Simulation summary

With DFT-r2SCAN, we obtain for tetragonal CoCu₂Pd₃ [P4/mmm] an enthalpy of formation of -0.06 eV per atom.
Calculations on orthorhombic ISSb [Pnma] with r²SCAN+rVV10 yield a volume of 32.7 Å3/atom. In the lab, it shows a volume of 29.49 Å³/atom (diffraction).